Formula, Space group, System, Functional, Remark, Result, experiment
LuAgSe2, P-3m1, -, r2SCAN, -, formation energy -1.35 eV per atom, -
Li₂RhPb, "F4̄3m, cubic", -, "PBEsol, at 300 K with vibrations", -, mean atomic volume at T = 300 K from the PBEsol functional with lattice vibrations 16.14 Å³/atom, -
Ba2CrSbO6, P-6m2, -, r²SCAN+rVV10, -, density 6.49 g/cm³; energy relative to competing phases 23 meV per atom; cohesion energy 5.39 eV per atom, -
AgCrF5, C2/c, transition: Curie, "PBE+U linear response, Monte Carlo", -, linear-response Curie temperature T_C 206 K, -
RbAuO₂, "Cmcm, orthorhombic", -, r2SCAN, -, atomic volume 21.7 Å³/atom, volume = 20.89 Å³/atom (diffraction)
Rb₂HoIO₆, "Fm3̄m, cubic", -, PBE, -, density 6.28 g/cm³; energy relative to competing phases 15 meV per atom, -
Li6Mn5O8, C2, -, r2SCAN, -, net magnetic moment μ 0.00 μ_B/atom, -
SiHBr₃, "P6₃, hexagonal", -, HSE06+D3, -, calculated minimum vertical gap between the valence and conduction bands 6.01 eV; density 3.10 g/cm³; energy relative to competing phases 8 meV per atom, -
NaV2F6, C2/m, -, PBE+U, -, formation energy -3.13 eV per atom, -
SrMn2P2, I4/mmm, -, r²SCAN+rVV10, -, density 4.44 g/cm³; energy relative to competing phases -146 meV per atom; cohesion energy 4.19 eV per atom, -
K4HfMn2As4, I-42m, -, a study of an altermagnet's splitting in HSE06 (with r²SCAN+rVV10's k-mesh correction), from a coarse k-mesh, mean altermagnetic spin-splitting energy calculated with the HSE06 hybrid functional 0.359 eV, -
Ruddlesden–Popper Cs₂PbI₂Cl₂, -, -, r²SCAN with spin-orbit coupling, -, "r2SCAN spin splitting at the valence band maximum 0.000 meV; α_R (VBM, r2SCAN) 0.00 eV Å; CB-edge spin splitting Δ_c from r2SCAN 0.000 meV; r²SCAN conduction-band-edge Rashba constant 0.00 eV Å; r2SCAN VBM valley splitting 0.000 meV", -
LaNi₂BiAs, "P4/nmm, tetragonal", -, PBEsol+DMFT at 600 K with a fixed double counting, -, relative DMFT spectral weight of the magnetic ions at the poorer gap edge (taken as 0 for no gap or a gap set by a wide band) 0.0 %, -
Mn₃Ir₄, "Cmmm, orthorhombic", -, r2SCAN, -, formation energy -0.39 eV per atom, -
K₂MnS₂, "Ibam, orthorhombic", -, HSE06, -, calculated energy band gap 3.55 eV, -
SeO₂, "Pbcm, orthorhombic", -, r²SCAN+rVV10, -, bulk elastic modulus 31 GPa, -